Computed values

DFT-HSE06 run on ZnPSeS2, neutral Se-on-S antisite in a sheet, 30-atom cell finished: conduction band minimum below the vacuum level = 3.46 eV
DFT-PBEsol run on Y3Ir2AgIn3 [P-62m], (10-10) surface, 19.7 Å film (remark: doubtful) finished: DOS within ~0.2 eV of EF = 0.581 states/eV per atom
DFT-HSE06 run on ordered Hg0.5Zn0.5S0.5Se0.5(010) surface [Pm], 6.0 Å film finished: specific surface energy = 0.24 J m⁻²
DFT-HSE06 run on Cs2YbBr3Cl [Immm] finished: excess enthalpy over a mechanical mixture of I4/mmm Cs2YbCl4 and I4/mmm Cs2YbBr4 = -10.63 meV atom⁻¹
rVV10 run on L10 VIr, palladium replacing vanadium (Pd_V), 1 in 16 finished: DOS within ~0.4 eV of EF = 1.035 states/eV per atom, spin polarization near the Fermi level = -1.30 %, total spin magnetic moment of the cell = 1.581 μ_B, highest spin magnetic moment among all atomic sites = 0.568 μ_B
DFT-PBEsol run on wolframite-type GaTaO4 [P2/c] finished: static dielectric constant ε0 = 22.5
DFT (LDA) run on chromium disulfide (CrS2) [R3m], two-dimensional (2D) nanosheet, 1 layer finished: ionisation energy = 6.05 eV
DFT-HSE06 run on PtSbSe(010) surface [Pmn21], 10.3 Å film (remark: doubtful: it includes the strain energy of another functional's geometry) finished: specific surface energy = 1.29 J m⁻²
r2SCAN+D3(BJ) run on WNbS4 [P-6m2] finished: DOS within ~0.4 eV of EF = 0.367 states/eV per atom
DFT-r2SCAN run on MgB [R-3m], (11-20) surface, 6.2 Å film finished: work function Φ = 4.11 eV
DFT-r2SCAN run on LaNiRhSn2 [P4/nmm], (100) surface, 6.6 Å film finished: specific surface energy = 1.25 J m⁻²
DFT-r2SCAN run on Mn2CoZn(110) surface [F-43m], 6.0 Å film (remark: doubtful: it includes the strain energy of another functional's geometry) finished: specific surface energy = 2.08 J m⁻²
r2SCAN+SOC run on CuBiSF2(110) surface [Cmcm], 3.7 Å film finished: ionisation energy = 5.79 eV
rMS-RPBEl run on NbWSi3C5 [P3m1] finished: DOS within ~0.4 eV of EF = 0.293 states/eV per atom
DFT-r2SCAN run on Hg6ZnSe3Te4 [Cm], neutral selenium antisite on the tellurium site (Se_Te) (site 2 of 4), 42-atom cell finished: average outward breathing displacement of the defect's nearest neighbours = -0.124 Å, largest displacement of a host atom = 0.173 Å
r2SCAN+rVV10 run on ScCuHfSe4 [Imma], Co substituting for Cu, 1 in 4 (remark: doubtful: the moment doesn't fit the electron count, so bands are partly filled on this k-mesh) finished: total spin magnetic moment of the cell = 2.376 μ_B, highest spin magnetic moment among all atomic sites = 2.104 μ_B
DFT-r2SCAN run on BaRhCu2 [R3m], neutral missing barium atom (v_Ba), 32-atom cell (remark: doubtful: the average over energy may be far from the value at the Fermi level itself, and can even change the other way) finished: DOS within ~0.4 eV of EF = 0.520 states/eV per atom
DFT-r2SCAN run on Ti2Ta2Zn(010) surface [Fmmm], 8.7 Å film finished: specific surface energy = 2.02 J m⁻²
DFT-r2SCAN run on V4WRu(100) surface [Cmmm], 8.4 Å film finished: avg. NN distance rNN = 2.526 Å, vertical distance between the film's topmost and bottommost nuclei = 6.381 Å, shortest interatomic distance = 2.503 Å
DFT-PBEsol run on eta2-AlCu, mercury replacing aluminum (Hg_Al) (next to 5 Al and 6 Cu), 1 in 15 finished: DOS within ~0.4 eV of EF = 0.201 states/eV per atom
HISS run on EuAuAs [P63/mmc], (11-20) surface, 6.6 Å film finished: theoretical energy band gap = 0.00 eV; vs observed: bulk EuAuAs (P63/mmc): band gap = 0 eV (metallic, no gap)
DFT-HSE06 run on ordered In0.125Al0.875P0.25As0.75 [R3m], neutral missing aluminum atom (v_Al) (site 7 of 7), 48-atom cell finished: theoretical widest DOS gap near the Fermi level EF = 1.040 eV, theoretical gap between the highest occupied and lowest unoccupied levels = 0.000 eV
DFT-PBEsol run on BaScAuTe3 [P21/m], (010) surface, 13.0 Å film finished: ionisation energy = 4.60 eV
DFT-PBEsol run on TaRhNi4 [F-43m], neutral missing nickel atom (v_Ni), 24-atom cell finished: DOS within ~0.4 eV of EF = 1.231 states/eV per atom